Computed values

According to GGA-PBEsol, cubic Co (Fm-3m) (remark: doubtful) has a C12 of 198.2 GPa, a ν_VRH of 0.292 and a longitudinal wave speed c_L in a polycrystal of 6.597 km/s. In the lab, it shows a C12 of 160 GPa (298 K) and a Poisson's ratio of 0.337 (β (fcc), 298 K). In the lab, Co (P63/mmc) shows a longitudinal speed of sound of 5.73 km/s (298 K).

According to PET-OMat-S (machine-learned potential), orthorhombic Ge2SiC (Pmm2) has a V/N of 17.1 Å3/atom.

According to AM05, fcc Ni has a magnetic moment of 0.65 μB/atom. When Ni (Fm-3m) is measured, the saturation moment per atom is 0.616 μB (extrapolated to 0 K).

At the LDA (VWN) level, rhombohedral Zr3Mn3Bi2 (R32) (in the ferromagnetic phase) shows a magnetic moment of 0.72 μB/atom.

According to GGA-PBEsol, rhombohedral Nb2W2Mo3 (R3m) (P = 20 GPa) has a relative volume change of -7.055 %.

At the revTPSS level, orthorhombic Cu2NiSn (Amm2) shows a N(E) within ~0.2 eV of E_F of 0.439 states/eV per atom.

At the GGA-PBE level, trigonal HfTiNbN3 (P3m1) (-2.4% (0001) biaxial strain) shows a V/N of 10.5 Å3/atom.

At the rev-vdW-DF2 level, SnCd3Se2Te2 (P4mm) (-1.6% uniaxial strain along [110]) shows an average strain perpendicular to the loading direction of 0.408 %.

At the DFT-LDA level, hexagonal BiVSe4 (P-6m2) (remark: doubtful: the cell isn't fully relaxed) shows a V/N of 22.4 Å3/atom.

At the revTPSS level, Ag (Im-3m) shows a N(E) within ~0.2 eV of E_F of 0.279 states/eV per atom and a Fermi-surface average of v_F of 13.75 10⁵ m/s.

According to PBE0@PBE, cubic SrSe (Fm-3m) (cell parameters taken from CaSe) has a calculated VBM–CBM gap of 3.30 eV. In the lab, unstrained SrSe (phase not stated) shows a band gap of 3.81 eV (2 K, indirect, X-Γ).

According to PBE+D3(BJ), trigonal ZrSe2 (P-3m1) has a B_0 of 35 GPa.

At the mBJ level, chalcopyrite ZnSiAs2 (I-42d) (-3% biaxial strain in the (100) plane, other dimensions held) shows an effective mass of electrons of 0.37 m_e.

According to MEAM (force field), wurtzite AlN (P63mc) (-0.8% biaxial strain in the (10-10) plane) has a ΔE vs. the undeformed cell of 1.231 meV/atom and an avg. in-plane stress (+ = tension) of -2.377 GPa.

At the SevenNet-l3i5 (machine-learned potential) level, tetragonal LiZn2Tl (I4/mmm) shows a lowest optical phonon frequency at Γ (imaginary shown as negative) of 68.18 1/cm.

At the WC level, α-B (+2.4% [1-100]/[0001] shear strain) (remark: doubtful) shows an effective mass of electrons of 0.70 m_e. In the lab, unstrained B (β-rhombohedral, R-3m) shows an electron mass of 4.5 m_e.

According to DFT-LDA, cubic KBaH3 (Pm-3m) has a V/N of 19.0 Å3/atom.

According to GGA-PBEsol, trigonal YScInN3 (P3m1) (ε_[0001] = -3%, uniaxial) (remark: without LO-TO splitting) has a highest phonon wavenumber at q = 0 (without LO–TO splitting) of 593 1/cm.

At the PBE+D3(BJ) level, rhombohedral NaBiS2 (R-3m) ((0001)-plane biaxial strain: -1.5%, cell clamped out of plane) shows a ΔE vs. the undeformed cell of 4.326 meV/atom and an avg. in-plane stress (+ = tension) of -1.966 GPa.

According to GGA-PBEsol, orthorhombic CrAsO4 (Cmcm) (remark: not the ground state) has a magnetic moment of 0.50 μB/atom.

At the PET-OMat-S (machine-learned potential) level, rhombohedral ordered CdSi0.5Ge0.5O3 (R-3) shows a lowest optical phonon frequency at Γ (imaginary shown as negative) of 89.39 1/cm.

At the revPBE level, rhombohedral AgAu3O2 (R-3m) (+0.75% (0001) biaxial strain) shows a V/N of 18.9 Å3/atom.

At the PET-OMat-S (machine-learned potential) level, orthorhombic ordered W0.6Mo0.4 (Fmmm) ((001)-plane biaxial strain: +2%, cell clamped out of plane) shows a ΔE vs. the undeformed cell of 23.99 meV/atom and an avg. in-plane stress (+ = tension) of 11.40 GPa.

According to GGA-PBE, TiSiO4 (P-3m1) has a formation energy from the elements of -2.86 eV per atom.